DSH predicts that SrB$_{2}$S$_{4}$ (R$\bar{3}$) (under biaxial strain of +1% in the (0001) plane) has a calculated min. direct gap of 4.858 eV.
PBEsol gives the rubidium potassium tin chloride RbKSnCl$_{6}$ (I$\bar{4}$) a calculated min. direct gap of 2.605 eV.
r²SCAN+D3(BJ) predicts that AsF3 (Ama2) has a calculated min. direct gap of 6.132 eV.
HSE06 gives ordered Si$_{0.375}$Ge$_{0.625}$ (R3m) (under biaxial strain of -1.5% in the (0001) plane) a calculated min. direct gap of 1.577 eV, a strain energy per atom of 6.895 meV/atom and a mean in-plane stress σ$_{∥}$ (positive = tensile) of -3.289 GPa.
M06-2X predicts that the copper calcium gallium telluride CuCa$_{2}$GaTe$_{4}$ (I$\bar{4}$2m) has a calculated min. direct gap of 4.065 eV.
HSE06 gives B2AsBi (R3m) (+1% uniaxial strain along [11-20]) a calculated min. direct gap of 0.739 eV.
N12-SX gives AsNS2F6 (C2/m) a calculated min. direct gap of 3.491 eV.
WC predicts that monoclinic HfO2 (P21/c) has a calculated min. direct gap of 4.086 eV. As measured, it has a smallest direct gap of 5.61 eV (monoclinic, powder, 300 K, diffuse reflectance).
HSE06 gives Sc$_{4}$As$_{2}$Se$_{3}$ (C2/m) (+1.5% [010] uniaxial strain) a calculated min. direct gap of 1.096 eV, a strain energy per atom of 1.646 meV/atom and a tension-positive uniaxial stress of 1.554 GPa.
LDA predicts that the lanthanum copper antimonide La$_{3}$Cu$_{3}$Sb$_{4}$ (I$\bar{4}$3d) (at p = 6 GPa) has a calculated min. direct gap of 0.365 eV.
HSEsol predicts that Ag2MgGeSe3Te (Cm) has a calculated min. direct gap of 0.842 eV.
HSE06 gives the rubidium ytterbium selenide RbYbSe$_{2}$ (R$\bar{3}$m) (remark: 4f levels left out) a calculated min. direct gap of 3.612 eV.
SCAN gives Ba2CdSeO6 (Fm-3m) a calculated min. direct gap of 0.388 eV.
mBJ predicts that orthorhombic LaTaO$_{4}$ (shear strain of +0.75% between the [001] and [100] directions) has a calculated min. direct gap of 4.580 eV.
LDA predicts that Mg$_{5}$HgS$_{4}$Se$_{2}$ (P3m1) (under biaxial strain of -3% in the (11$\bar{2}$0) plane) has a calculated min. direct gap of 1.086 eV.
DSH predicts that C$_{22}$H$_{12}$N$_{2}$O$_{2}$S (P$\bar{1}$) (at p = 4 GPa) has a calculated min. direct gap of 1.825 eV.